Computed values

Task: estimate the PBE+U result for the gadolinium europium boride GdEuB12 (Fm-3m, No. 225).
Answer: net magnetic moment μ 0.02 μB/atom

Task: estimate the GGA-PBE result for PdFe (Pm-3m) (on the lattice of CoFe).
Answer: net magnetic moment μ 1.64 μB/atom
When unstrained Fe0.5Pd0.5 (alloy, Fm-3m) is measured, the saturation moment per atom is 1.604 μB.